At the PET-OMat-S (machine-learned potential) level, Ti₃AuRh₂ intermetallic (No. 123) shows a compression modulus of 159 GPa.
At the r²SCAN level, Tl4SiGe3P4 (Cm) shows a mean bond length between the Tl site and its 4 nearest neighbours of 2.602 angstrom.
According to r²SCAN, the gold aluminum selenide AuAlSe₂ (No. 122) has a volumetric mass density of 6.547 g/cc, an average nearest-neighbor distance ⟨dNN⟩ of 2.458 angstrom, an a-axis lattice constant of 5.897 angstrom, a unit-cell parameter c of 11.14 angstrom and a mean bond length between the Au site and its 4 nearest neighbours of 2.618 angstrom.
According to r²SCAN, BaYCa₂Pt intermetallic (No. 123) has a formation energy from the elements of -0.49 eV per atom.
At the r2SCAN+rVV10 level, VMo₂ intermetallic (No. 12) shows a calculated VBM–CBM gap of 0.00 eV.
According to HSE, the calcium copper arsenide CaCu₂As₂ (No. 164) has a lowest optical-branch frequency at the BZ center (negative for an imaginary mode) of 44.92 1/cm.
According to M05-2X, the barium arsenide BaAs (No. 189) (using the BaSb cell parameters) has a calculated VBM–CBM gap of 2.70 eV.
According to HSE, the strontium gold oxide Sr₂AuO₄ (No. 139) has a cell volume per atom of 14.7 Å³ per atom.
When SrAuSb (P63/mmc) is measured, the volume is 27.40 Å³/atom (diffraction). According to r²SCAN, the strontium gold antimonide SrAuSb (No. 216) has a cell volume per atom of 28.8 Å³ per atom.
According to PET-OMAD-S (machine-learned potential), the cesium rubidium arsenide CsRb₂As (No. 225) has a cell volume per atom of 37.7 Å³ per atom.
According to rVV10, CuCN (P6mm) (on the lattice of AuCN) (remark: without LO-TO splitting) has a highest optical phonon frequency at Γ of 2069 1/cm.
At the GGA-PBEsol level, Sc₂PdGa₃ intermetallic (No. 156) shows a lowest optical-branch frequency at the BZ center (negative for an imaginary mode) of 105.5 1/cm.